Calculated properties

compound; symmetry; theory; remark; result; expt.
Ta2O5; Pmmn; PET-OMAD-S (machine-learned potential); doubtful; average volume per atom 13.8 Å3/atom; Ta2O5 (Pmmm): volume = 12.73 Å³/atom (diffraction)
hexagonal C40 TiSi2; -; DFT-PBEsol; -; minimum optical phonon frequency ω_min at the Γ point (imaginary modes negative) 143.9 cm^-1; -